Formula & Symmetry & System & Method & Remark & Atomic volume [Å³ per atom] & measured \\
\hline
MgGa2Te4 & I422, No. 97 & - & r2SCAN & - & 30.0 & - \\
Rb2Pt3S4 & Fmmm, No. 69 & under biaxial strain of -1% in the (001) plane & MACE-MPA-0 (machine-learned potential) & doubtful: it relaxed to a cell whose proportions differ from the given one's by over 8% & 26.4 & unstrained Rb2Pt3S4 (Fmmm): volume = 25.59 Å³/atom (diffraction) \\
Hf3SSe3Te2 & Cm, No. 8 & -1.5% [010] uniaxial strain & r2SCAN+rVV10 & - & 26.6 & - \\
V6GaFe & Pm-3, No. 200 & - & r2SCAN & - & 12.8 & - \\
KInP2S7 & C2, No. 5 & at p = 0.5 GPa & LDA & - & 22.8 & KInP2S7 (C2) at ambient pressure: volume = 24.74 Å³/atom (diffraction) \\
Ca2Cu2BiSb & P-4m2, No. 115 & - & optB86b-vdW & - & 23.5 & - \\
Y2CuAgSe4 & C2/m & C2/m order with 100% unlike pairs & MACE-MPA-0 (machine-learned potential) & - & 25.2 & - \\
BaYPt4 & F-43m & - & r2SCAN-L & - & 20.3 & - \\